Calculated properties

- LiSiBO4 (space group I-4): r2SCAN formation energy from the elements -2.78 eV atom⁻¹
- In2BiAs (space group I-42d), (102) surface: r2SCAN surface energy 0.42 J/m^2
- CdMn2O4 (space group I41/amd): r2SCAN net spin moment 0.00 μ_B/atom
- PdBi (space group P63/mmc): r2SCAN density 11.57 g/cm³, decomposition energy ΔEd (compound minus competing phases) -47 meV per atom, E_coh 3.49 eV atom⁻¹, Fermi-level density of states 0.42 per eV per atom [expt.: density 11.88 g/cm³ (sobolevskite, X-ray density)]
- Ni2InSbO6 (space group R3): r2SCAN V/N 11.0 Å^3/atom
- K2BaF4 (space group I41/amd): r2SCAN net spin moment 0.00 μ_B/atom
- CuCr2O4 (space group I41/amd): HSE06 maximum local moment m_max 2.43 μB, magnetization 0.00 T, energy change from FM to the most stable non-FM ordering -11 meV per magnetic atom [expt.: ordered moment 2.61 μB (for Cr, the total of its ferrimagnetic and antiferromagnetic components, at 2 K, by neutron diffraction, on a powder), saturation moment per atom 0.071 μB (tetragonally distorted normal spinel)]
- Sr2BN2Cl (space group Pnma): HSE06 calculated minimum direct energy gap 4.05 eV
- NdAu3In3 (space group Pmmn): r2SCAN V/N 22.7 Å^3/atom
- Y4Co3Ga16 (space group P4/mmm): r2SCAN formation energy from the elements -0.51 eV atom⁻¹
- ilmenite-type NiMnO3 (space group R-3): r2SCAN+U formation energy from the elements -1.66 eV atom⁻¹
- CaAgBi (space group P63mc): r2SCAN+rVV10 density 7.57 g/cm³, decomposition energy ΔEd (compound minus competing phases) -25 meV per atom, E_coh 3.29 eV atom⁻¹